DFT results

WTaN2 (Pmm2, No. 25), biaxially strained by -1.5% in the (100) plane / r2SCAN / density of states within about 0.2 eV of the Fermi energy 0.380 states/eV per atom / Fermi-surface average of vF 5.426 10⁵ m/s
EuAg2Sn3Sb (Pnma) / PBE+U / cell parameter a 20.42 Å / cell length b 4.764 Å / c 7.575 Å
rutile SnO2 (P42/mnm), +3% uniaxial strain along [001] / MACE-MPA-0 (machine-learned potential) (remark: without LO-TO splitting) / highest Γ-point phonon frequency 704 cm-1 [experiment: unstrained SnO2 (rutile (cassiterite), P42/mnm): highest zone-centre phonon 773 cm⁻¹ (Raman)]
CoCdLiF6 (P-31c, No. 163), ferromagnetic order / PBEsol / largest local magnetic moment (spin contribution) 3.056 μ_B